First-principles data

Mg2Zn2H5F3 (space group Cm) by GGA-PBE => atomic volume 10 A^3/atom
BC8 Ge by GGA-PBEsol => atomic volume 21 A^3/atom [experiment: Ge (Fd-3m): volume 22.64 Å³/atom (298 K, diffraction)]
Hf2 N6 Nb3 Ti1 (space group P3m1, no. 156), oxygen on the nitrogen site (site 6 of 6), 4.17% O by r²SCAN => near-Fermi-level density of states (DOS, window half-width ≈ 0.4 eV) 0.305 states/eV per atom
B2 Co1 Fe3 (space group Fmm2, no. 42) by MACE-MPA-0 (machine-learned potential) (remark: without LO-TO splitting) => top zone-centre optical mode 527 cm⁻¹
Ni2 Si1 Ta3 (space group Fd$\bar{3}$m, no. 227), neutral tantalum antisite on the nickel site, 24-atom cell by r²SCAN => near-Fermi-level density of states (DOS, window half-width ≈ 0.4 eV) 0.798 states/eV per atom
Al5GaN6 (space group P31m), Cd substituting for Al (site 2 of 2), 20% Cd by PBE+D3 (remark: doubtful) => total spin magnetic moment of the cell 0.946 μ_B
Ir2NiSi6 (space group C2/m), neutral Ni vacancy, 36-atom cell, from the pure elements by RPBE (remark: doubtful: it includes the strain energy of another functional's geometry) => formation energy 2.3 eV
ordered In$_{0.5}$Ga$_{0.5}$Te (space group R$\bar{3}$m, no. 166), nickel on the indium site, 1 in 7 by r²SCAN (remark: doubtful: it includes the strain energy of another functional's geometry) => ΔE$_{sub}$ 0.9 eV
ordered In$_{0.2}$Ga$_{0.8}$As$_{0.6}$Sb$_{0.4}$ (space group Cm, no. 8) by GGA-PBE => calculated band gap E$_{g}$ 0.0 eV
(1 1 0)-oriented ordered PbS$_{0.5}$Se$_{0.5}$ surface (space group P4/mmm, no. 123), 8.9 Å film by HSE03 => calculated smallest direct gap 1.011 eV [experiment: bulk PbS0.5Se0.5 (alloy, Fm-3m): band gap 0.33 eV (300 K)]
InAl2N3 (space group Cmc21), Mg substituting for Al (site 2 of 2), 1 in 8 by LDA => lattice constant a 3.206 Å, lattice parameter b 16.95 Å, c lattice constant 5.260 Å, doped-site bond distance d$_{avg}$, averaged over the 4 nearest neighbours 2.042 Å, relative change in volume per atom 1.765 %
γ-InSe (space group R3m) by GGA-PBEsol => calculated maximum gap around the Fermi energy 0.292 eV, calculated energy gap between occupied and unoccupied states 0.292 eV [experiment: band gap 1.26 eV (300 K, Photoluminescence)]
Ta3Nb (space group Cmmm) by GGA-PBE => near-Fermi-level density of states (DOS, window half-width ≈ 0.2 eV) 1.440 states/eV per atom, Fermi-surface average of v$_{F}$ 4.445 10⁵ m/s
(1 0 0)-oriented Hf1 Se1 Si1 surface (space group P4/nmm, no. 129), 5.4 Å film by r²SCAN => specific surface energy 1.8 J m-2
(0001)-oriented Hf1 Ni3 surface (space group P6$_{3}$/mmc, no. 194), 10.7 Å film by GGA-PBEsol => calculated band gap E$_{g}$ 0.0 eV
Pb1 Se2 Sn1 (space group P4/mmm, no. 123) by MACE-MPA-0 (machine-learned potential) => maximum zone-centre phonon frequency ω$_{max}$ of the modelled cell 90.70 cm⁻¹
ordered MoS$_{1.5}$Se$_{0.5}$ (space group P3m1, no. 156), neutral missing sulfur atom (site 3 of 3), 24-atom cell, from the pure elements by LDA (remark: doubtful: it includes the strain energy of another functional's geometry) => formation energy 3.5 eV
Al9 Ba1 Fe1 Ni1 (space group P$\bar{6}$m2, no. 187), neutral nickel self-interstitial, 24-atom cell by r²SCAN => near-Fermi-level density of states (DOS, window half-width ≈ 0.4 eV) 0.267 states/eV per atom
Fe2Co (space group Fmmm), (100) surface, 4.2 Å film by EAM (force field) => specific surface energy 1.9 J m-2
rutile VO$_{2}$, bismuth on the vanadium site, 1 in 8 by GGA-PBE => ΔE$_{sub}$ 4.6 eV
Cu2 Na1 (space group Fd$\bar{3}$m, no. 227), zinc on the copper site, 1 in 16 by r²SCAN => near-Fermi-level density of states (DOS, window half-width ≈ 0.4 eV) 0.280 states/eV per atom
BaPbO3 (space group Imma), N substituting for O (4-fold site), 8.33% N by GGA-PBE => lattice constant a 6.167 Å, lattice parameter b 8.702 Å, c lattice constant 6.248 Å, doped-site bond distance d$_{avg}$, averaged over the 2 nearest neighbours 2.255 Å, relative change in volume per atom 1.324 %
(1 1 0)-oriented B2 CoTi surface (space group Pm$\bar{3}$m, no. 221), 6.3 Å film by GGA-PBE => maximum atom-resolved spin moment 0.406 μ_B
ordered Sn$_{0.25}$Si$_{0.75}$C (space group P3m1, no. 156), indium on the tin site, 1 in 4 by GGA-PBEsol => lattice constant a 3.182 Å, c lattice constant 10.62 Å, doped-site bond distance d$_{avg}$, averaged over the 4 nearest neighbours 2.132 Å, relative change in volume per atom -0.238 %